Computed values

Crystal  Symmetry  System  Theory  Remark  Result  observed
ZnCdHg<sub>2</sub>S<sub>4</sub>  P-4  -  DFT (r2SCAN)  -  atomic volume 24.1 Å³/atom  -
VTa<sub>3</sub>AsP<sub>3</sub>  Pmm2  (112)-oriented surface  DFT-PBEsol  -  surface energy 2.39 J/m²  -
B19 IrW  -  -  DFT (r2SCAN)  -  atomic volume 14.9 Å³/atom  volume = 14.78 Å³/atom (diffraction)
AgPt<sub>7</sub>Y<sub>6</sub>  R-3  (10-10)-oriented surface  DFT (r2SCAN)  -  electron work function 3.20 eV  -
ordered Ga<sub>0.4</sub>Al<sub>0.6</sub>Sb  Imm2  (110)-oriented surface  r2SCAN+rVV10  may be polar  surface energy 0.88 J/m²  -
Bi3AlO6  Cc  -  r2SCANh  -  atomic volume 15.5 Å³/atom  -
NaTeO<sub>3</sub>  R3  -  r2SCAN+rVV10  -  net magnetization 0.00 μB/atom  -
ordered AlSb<sub>0.5</sub>As<sub>0.5</sub>  Pmn2<sub>1</sub>  -  r2SCAN+rVV10  -  formation energy per atom -0.39 eV atom⁻¹  -